First-principles data

Calculations on NaCuH2 [I-42d] with r2SCAN yield a volume of 10.6 Å³/atom. Calculations on La2Co2GeSi [P4/nmm] (no spin) with r2SCAN yield a volume of 20.4 Å³/atom. Calculations on Ca2ScNbO6 [R3] with r2SCAN yield a volume of 12.5 Å³/atom. Calculations on LaDyNi4 [F-43m] with r2SCAN yield a volume of 15.5 Å³/atom. Calculations on Li3TaO4 [P2/c] with r2SCAN yield a volume of 9.3 Å³/atom. Experimentally, Li3TaO4 (C2/c) has a volume of 9.43 Å³/atom (293 K, diffraction). Calculations on In2AlTeI3 [P21] with r2SCAN+rVV10 yield a volume of 38.5 Å³/atom. With r2SCAN, we obtain for Cd3O2Cl2 [P21/c] a volume of 18.5 Å³/atom. With r2SCAN, we obtain for Na4SiO4 [P-1] a volume of 12.6 Å³/atom. Experimentally, it has a volume of 12.71 Å³/atom (diffraction).